DFT results

Crystal  Space group  Functional  Result  experimental value
MnCr2O4  Pnma  HSE06  computed lowest direct bandgap 4.45 eV  MnCr2O4 (Fd-3m): band gap 2.5 eV (single crystal, 10 K, optical conductivity onset from reflectivity)
AmK₂Te₃O₁₂  R3̄m  r2SCAN shifted to the HSE06 gap  refractive index for 589 nm light polarised normal to the c axis 1.81; refractive index for 589 nm light polarised parallel to the c-axis 1.92  -
Al₆ThY  P6̄m2  r²SCAN  electronic density of states N(E_F) with SO coupling 0.17 per eV per atom  -
Ni₂BaRb₃F₉  P3̄m1  r2SCAN+U  average volume per atom 16.8 A^3/atom  -
Bi₂FeNb₄  I4/mcm  r²SCAN  niobium 4d occupation number per atom 4.3; normalized first moment of the occupied Nb 4d projected density of states about E_F -2.30 eV; iron 3d occupation number per atom 6.6; normalized first moment of the occupied Fe 3d projected density of states about E_F -3.06 eV; bismuth 6s occupation number per atom 1.6; normalized first moment of the occupied Bi 6s projected density of states about E_F -11.72 eV  -
SnPdGe  F4̄3m  r²SCAN  CIE 1976 lightness 83; CIELAB a* -4; b* 2; C* (CIELAB color) 4  -
TiAsO₄  Cm  HSE06  computed lowest direct bandgap 4.18 eV; computed SOC-corrected band gap 4.12 eV  -
AlCuCa₂  R3m  r2SCAN+rVV10  bulk modulus 27 GPa  -
CoNiNa₂F₈  Cmmm  HSE06  computed lowest direct bandgap 3.56 eV  -
Fe₆Ba₇S₁₄  C2/c  r2SCAN+rVV10  largest on-site spin moment (sphere-integrated) 3.37 Bohr magnetons; relative energy of the lowest-lying non-altermagnetic spin structure (lowest altermagnet taken as zero) -52 meV per magnetic atom  -
Ti6O2N  P-31m  r²SCAN  bulk modulus 204 GPa  -
HfMnIr2  P4/mmm  r²SCAN  average volume per atom 15.6 A^3/atom  -
RbNa2VO4  I-42m  r²SCAN  Na quadrupolar coupling constant C_Q (absolute value) 4.69 MHz; max. NQR freq. (Na) 2.35 MHz; V_zz(V) -0.48 ×10²¹ V/m²; V-site field-gradient asymmetry parameter 0.00; V quadrupolar coupling constant C_Q (absolute value) 0.609 MHz; max. NQR freq. (V) 0.131 MHz  -
In₂₁Pd₁₀La₄  C2/m  r²SCAN  shear modulus G 39.5 GPa; modulus of elasticity 103 GPa; negative ratio of transverse to axial strain 0.30; crystallographic density D_x 8.79 g/cm³; incompressibility K 87.0 GPa; universal anisotropy 0.27  -
Cr₃CsS₃  P6₃/m  r²SCAN  Weiss temperature θ_W -1410 K; largest spin-wave velocity 69 km/s  -
skutterudite Co₂Ge₃Te₃  -  r²SCAN  conduction-band density-of-states effective mass 5.9 m0; effective density of states in the conduction band at room temperature 3.6e+20 per cm³; ΔE to next CB 0.00 eV; m_h 0.23 m0; effective hole mass for density of states calculations 0.21 m0; valence-band effective DOS at room temperature 2.5e+18 per cm³  -
Fe₃Mn₂Li₅O₁₀  P1̄  r2SCAN+U  enthalpy of formation -2.00 eV atom⁻¹  -
AlCuNi₃Y  P2/m  r²SCAN  yttrium 4d density of states at the Fermi energy per eV per yttrium atom 0.68; nickel 3d density of states at the Fermi energy per eV per nickel atom 0.56; copper 3d density of states at the Fermi energy per eV per copper atom 0.13; aluminum 3p density of states at the Fermi energy per eV per aluminum atom 0.41  -
BiZrMg₆  Amm2  r²SCAN  width of the energy range where the principal components of Re ε differ in sign 0.00 eV; mean ε2 over 800–2500 nm (interband only, no Drude term) 49  -
Ni₅Ba₂Si₄  C2/m  r²SCAN  width of the energy range where the principal components of Re ε differ in sign 0.00 eV; mean ε2 over 800–2500 nm (interband only, no Drude term) 27  -
Ag₂BaSiTe₂Se₂  C2  r2SCAN+rVV10  CBM effective mass 0.42 m0  -
Nb4SnC2N  P-6m2  r²SCAN  worst-axis ρ_0λ 30.4 ×10⁻¹⁶ Ω m²  -
titanite-type MnSi₂O₅  -  r2SCAN+U  Neel temperature 6.6 K; mean-field transition temperature T_MF 11 K; Weiss temperature θ_W -13 K; magnon bandwidth 1.1 meV; largest spin-wave velocity 0.50 km/s; min. magnon speed 0.31 km/s  -
Ru₂SrBP  I4mm  r²SCAN  CIE 1976 lightness 69; CIELAB a* -2; b* 3; C* (CIELAB color) 3  -